First-principles data

Crystal	Symmetry	System	observed	Theory	Volume per atom [Å^3/atom]
Cs2H2SSe	P-1	-	-	WC	30.7
C4H3F2N	Pbca	-	volume = 10.40 Å³/atom (120 K, diffraction)	PET-OMat-S+D3(BJ) (machine-learned potential)	11.1
Be6CdHgTe8	F-43m	-	-	PBEsol	25.0
Ti2CoNi2Si4	P-3m1	-	-	r2SCAN	13.8
LuCo3CuC	P6/mmm	-0.8% uniaxial strain along [0001]	-	PBEsol	11.5
fcc Mo	-	-	Mo (Im-3m): volume = 15.59 Å³/atom (diffraction)	PET-MAD-S 1.6 (machine-learned potential)	16.0
Au4Pd4Ge	I4/mmm	-	-	HSE06	16.3
AgI3	R-3m	at 1.5 GPa	-	HSE06	37.6
Pt7In3	C2/m	+1.6% uniaxial strain along [010]	-	r2SCAN	16.6
ordered InAs0.875Sb0.125	R3	+3% uniaxial strain along [11-20]	-	r2SCAN	27.2
MnFe	P-3m1	-	-	PBEsol	10.2
SrCa3Mg4	P4/mmm	-	-	PET-OMat-S (machine-learned potential)	32.5